Calculated properties

Calculations on B2PN [R3m] with DFT-LDA yield a shear modulus (Hill average) of 192.9 GPa, a Young's modulus (Hill average) of 453.7 GPa, an elastic constant C11 of 461.7 GPa, an elastic constant C12 of 102.4 GPa, an elastic constant C13 of 87.57 GPa and an elastic constant C33 of 637.9 GPa.

With DFT-LDA, we obtain for YVOSe2 [#12] (P = 5 GPa) a density of states within about 0.2 eV of the Fermi level of 0.805 states/eV per atom, a spin polarisation near the Fermi level of 92.27 % and a largest spin moment on one atom of 1.779 μB.

Calculations on PtNi [#166] (biaxial ε∥ = +0.5%, (11-20) plane) with r²SCAN+rVV10 yield a volume of 13 Å³/atom.

With GW (G₀W₀@PBEsol), we obtain for Ga4Te3Se [#6] (remark: doubtful: a single step from semilocal orbitals may not be sound here) a computed band gap of 0.2 eV.

With GGA-PBEsol, we obtain for In4NP2As [#160] (P = 6 GPa) (remark: without LO-TO splitting) a highest zone-center phonon of 520 cm-1.

Calculations on InB2AsSb2 [#156] with BEEF-vdW yield a volume of 22 Å³/atom.

With WC, we obtain for Co2FeSi [#225] (biaxial ε∥ = +0.75%, (001) plane) a magnetic moment of 1.3 μB/atom. In experiments on unstrained Co2FeSi (L2_1 Heusler, Fm-3m), the saturation moment per atom is 1.492 μB (5 K, SQUID magnetometry).

Calculations on Pt8SnGe [#12] with GGA-PBEsol yield a bulk modulus of 209 GPa.

With GGA-PBEsol, we obtain for SrAu2Zn2 [I4/mmm] (remark: doubtful) a Drude plasma energy (along c) of 5.051 eV.

With HSE, we obtain for Rh2LiSi2 [#127] (constrained to the Rh2PdSi2 lattice) a density of states within about 0.2 eV of the Fermi level of 0.173 states/eV per atom.

With MACE-MPA-0 (machine-learned potential), we obtain for Ru3Al [#225] a volume of 14 Å³/atom.

With PET-OMat-S (machine-learned potential), we obtain for ZrWSi [#69] a bulk modulus of 187 GPa.

Calculations on MgCd2BeTe4 [#6] with GGA-PBEsol yield a lowest optical phonon at the zone centre (negative if imaginary) of 24.75 cm⁻¹, a mean electronic relative permittivity of 7.529 and a long-wavelength refractive index (mean over directions) of 2.744.

With HSEsol, we obtain for Hf2SnPtSe8 [#156] a computed smallest direct gap of 1.635 eV.

With GGA-PBEsol, we obtain for Al3BN4 [P-43m] (-0.5% biaxial strain in the (110) plane) (remark: without LO-TO splitting) a highest zone-center phonon of 765 cm-1.

Calculations on TiNb [Fd-3m] with LAK yield a volume of 19 Å³/atom.

With HISS, we obtain for HfMnAu4 [C2/m] a magnetic moment of 0.8 μB/atom.

Calculations on HfW5Ga2 [#115] with GGA-PBEsol yield a lowest optical phonon at the zone centre (negative if imaginary) of 81.32 cm⁻¹.

Calculations on RbNa2YCl6 [#146] with DFT-LDA yield a formation energy of -2.2 eV/atom.

With CHGNet 0.3.0 (machine-learned potential), we obtain for ZrNi2P2 [#139] (biaxial ε∥ = +0.5%, (100) plane) (remark: without LO-TO splitting) a highest zone-center phonon of 301 cm-1.

With SevenNet-0 (machine-learned potential), we obtain for HfPd6Zn [#123] (biaxial ε∥ = +1.5%, (001) plane) a volume of 16 Å³/atom.

With HSEsol, we obtain for GaAl2PN2 [#156] a computed band gap of 0.0 eV.

Calculations on HgZn4STe4 [#82] with r²SCAN yield a hole mass (harmonic mean over directions) of 0.243 m_e.

With SevenNet-0+D3(BJ) (machine-learned potential), we obtain for BiGaO3 [#8] (P = 12 GPa) a volume of 12 Å³/atom.